Within DFT (r2SCAN), Sr₂PrSbO₆ (space group P2₁/c) is found to have a Sr rms displacement from equilibrium along a, ⟨u_a²⟩^(1/2), at 298 K of 0.089 Å, an rms displacement u_rms of Sr along [010] at T = 298 K of 0.087 Å, a Sr c-axis RMS displacement at 298 K of 0.090 Å, a Pr rms displacement from equilibrium along a, ⟨u_a²⟩^(1/2), at 298 K of 0.070 Å, an rms displacement u_rms of Pr along [010] at T = 298 K of 0.067 Å and a Pr c-axis RMS displacement at 298 K of 0.071 Å. orthorhombic PtSi (space group Pnma) was studied in DFT (r2SCAN), where its formation energy from the elements equals -0.69 eV/atom. Experiment gives PtSi (Pnma) a formation enthalpy of -120 kJ/mol (298.15 K). Within r2SCAN+rVV10, Ta₃SBr₇ (space group Cm) (at 600 K) is found to have a median heat-carrier speed in the most thermally conductive direction of 1.9 km/s and a τ_median of heat carriers along the axis of largest κ of 11 ps. Ca3TeO6 (space group R-3) (at 300 K) was studied in DFT (r2SCAN), where its cubic anharmonic force as a percentage of the harmonic force at classical thermal displacements equals 14, its four-phonon share of heat-carrying phonon scattering in per cent equals 13 and its Wigner coherence term as a percentage of total κL equals 15. Within DFT (r2SCAN), ordered Mg₀.₅Zn₀.₅O (space group Pmc2₁) is found to have a maximum phonon frequency of 671 cm^-1, a highest LO phonon frequency at Γ of 671 cm^-1, an average phonon frequency of 362 cm^-1, an equivalent Debye temperature for the first phonon frequency moment of 694 K, a largest gap in the phonon spectrum of 26 cm^-1 and a vibrational energy at 0 K of 67.3 meV per atom. Mg₂PdO₄ (space group Imma) (at 600 K) was studied in DFT (r2SCAN), where its cubic anharmonic force as a percentage of the harmonic force at classical thermal displacements equals 21, its four-phonon share of heat-carrying phonon scattering in per cent equals 6 and its Wigner coherence term as a percentage of total κL equals 4. Ge₂SiAs₃ (space group C2/m) was studied in r2SCAN+rVV10, where its Ge rms displacement from equilibrium along a, ⟨u_a²⟩^(1/2), at 298 K equals 0.120 Å, its rms displacement u_rms of Ge along [010] at T = 298 K equals 0.091 Å, its Ge c-axis RMS displacement at 298 K equals 0.109 Å, its Si rms displacement from equilibrium along a, ⟨u_a²⟩^(1/2), at 298 K equals 0.115 Å, its rms displacement u_rms of Si along [010] at T = 298 K equals 0.092 Å and its Si c-axis RMS displacement at 298 K equals 0.102 Å. Nb₂PdSe₂S₄ (space group C2/m) (at 600 K) was studied in r2SCAN+rVV10, where its upper cut-off frequency enclosing 50% of the integrated spectral thermal conductivity κ(ω) for 100 nm grains equals 70 cm^-1 and its upper cut-off frequency enclosing 90% of the integrated spectral thermal conductivity κ(ω) for 100 nm grains equals 169 cm^-1. BaAg₂O₂ (space group I4₁/amd) was studied in DFT (r2SCAN), where its formation energy from the elements equals -1.28 eV/atom. Within r2SCAN+U, Ni2VO3(PO4) (space group Cm) (at 600 K) is found to have a cubic anharmonic force as a percentage of the harmonic force at classical thermal displacements of 19, a four-phonon share of heat-carrying phonon scattering in per cent of 19 and a Wigner coherence term as a percentage of total κL of 30. Within DFT (r2SCAN), B-diniobium pentoxide is found to have a Nb root mean square displacement (1D RMSD) at 298 K of 0.063 Å and an O root mean square displacement (1D RMSD) at 298 K of 0.082 Å. Electrons in defect chalcopyrite zinc indium selenide was studied in r2SCAN + SOC, where its highest power factor normalised by the relaxation time at 300 K equals 1.5 ×10¹⁰ W/(m K² s), its highest power factor normalised by the relaxation time at 600 K equals 4.1 ×10¹⁰ W/(m K² s) and its highest power factor normalised by the relaxation time at 900 K equals 7.3 ×10¹⁰ W/(m K² s). CaLaNS (space group R3m) (at 300 K) was studied in DFT (r2SCAN), where its lattice thermal conductivity along the a axis within a single 100 nm grain equals 4.1 W/mK, its intragranular κ_lat along the b axis (grain size 100 nm) equals 4.1 W/mK and its c-axis lattice thermal conductivity of a single 100 nm grain equals 2.7 W/mK. CrHPO3·2H2O (space group P212121) was studied in r2SCAN+U and HSE06, where its highest polar LO phonon frequency equals 3643 cm^-1. Within DFT (r2SCAN), Sr3CuPtO6 (space group C2/c) is found to have a Pt rms displacement from equilibrium along a, ⟨u_a²⟩^(1/2), at 298 K of 0.055 Å, an rms displacement u_rms of Pt along [010] at T = 298 K of 0.059 Å, a Pt c-axis RMS displacement at 298 K of 0.054 Å, an O rms displacement from equilibrium along a, ⟨u_a²⟩^(1/2), at 298 K of 0.083 Å, an rms displacement u_rms of O along [010] at T = 298 K of 0.091 Å and an O c-axis RMS displacement at 298 K of 0.079 Å. Gd₂TiO₅ (space group Pnma) (at 300 K) was studied in DFT (r2SCAN), where its median mean free path of heat-carrying phonons equals 10 nm, its median group speed of heat-conducting phonon modes equals 2.4 km/s and its median lifetime of heat-carrying phonons equals 5.7 ps.